Simulation summary

the RPA on formation and cohesion (on r2SCAN's orbitals) predicts that β-Si3N4 in P63/m has an energy of formation from the elements within the RPA of -1.20 eV per atom and an atomisation energy per atom within the random phase approximation (RPA) of 5.84 eV per atom. As measured, it has a formation enthalpy of -1.226 eV/atom (powder, 298.15 K, fluorine combustion calorimetry). As measured, Si3N4 (α, P31c) has a cohesive energy of 3993.2 kJ/mol, or 5.9124 eV per atom.
r2SCAN, harmonic gives NbVO5 in Pnma a lowest zone-centre optical mode frequency calculated with r2SCAN (negative if imaginary) of -39 1/cm, a highest zone-centre mode frequency from r²SCAN, neglecting LO–TO splitting of 1046 1/cm, a lowest phonon frequency at cell-doubling wave vectors from r2SCAN (negative values denote imaginary modes) of -35 1/cm, a largest-magnitude imaginary frequency in the r2SCAN phonon spectrum (shown as negative, 0 if none) of -39 1/cm and a r²SCAN maximum phonon frequency ω_max of 1049 1/cm.
r2SCAN+rVV10 gives Sr2Mg3Se5 in R-3m a bulk modulus B0 of 58 GPa.
r2SCAN+rVV10 gives ordered Sr0.5Ca1.5O3 in P4/nmm a theoretical energy band gap of 3.27 eV.
r2SCAN+rVV10 predicts that Cs3Bi2Ta3O12 in R-3m has a formation energy from the elements of -2.45 eV per atom.
r²SCAN gives a (211)-oriented ReSiB surface in I4mm a specific surface energy of 2.38 J/m2.
r²SCAN predicts that a (11-23)-oriented Sc2Ti3B2C4 surface in P63/mmc has a specific surface energy of 2.68 J/m2.
r2SCAN, against HSE06's band edges gives Na on Zn's site in LiZn2InSe4 in Pmn21 an acceptor charge transition level referenced to the VBM of 0.42 eV and an ionization energy of the deepest defect level, measured from the nearer band edge of 0.42 eV.
r²SCAN predicts that Lu3ThV4O12 in Pm has a magnetization M of 0.00 μB/atom.
r2SCAN+rVV10 gives LiRhZnSn in F-43m a theoretical energy band gap of 0.00 eV.
r²SCAN gives NaV6O15 in P-1 an equilibrium crystal shape (ECS) elongation of 1.19, a degree of flatness of the equilibrium particle shape of 2.04, a proportion of the equilibrium particle surface occupied by the dominant facet type of 45 %, an area-averaged γ of the equilibrium crystal shape (ECS) of 0.40 J/m2, a formation energy ΔEf for a 5 nm crystallite of -2.471 eV per atom and a Wulff shape sphericity Ψ of 0.80.
r²SCAN gives NiPt2Te3 in C2/m a calculated density of 10.17 g cm⁻³, a cohesive energy of 4.09 eV per atom and an electronic DOS g(EF) of 0.455 per eV per atom.
r²SCAN gives BaCu2SnS4 in P3121 a formation energy from the elements of -0.97 eV per atom.
r²SCAN gives Ru2GaGe in P4/mmm a bulk modulus B0 of 230 GPa.
LDA gives Ni5Zn8 in I-43m a magnetization M of 0.00 μB/atom.
r²SCAN predicts that TeO2 in P21/c has a shear modulus μ of 20 GPa and a modulus of elasticity in tension of 48 GPa. As measured, TeO2 (P41212) has a Young's modulus of 45 GPa. As measured, TeO2 (paratellurite, P41212) has a shear modulus of 19 GPa (298 K, isotropic average).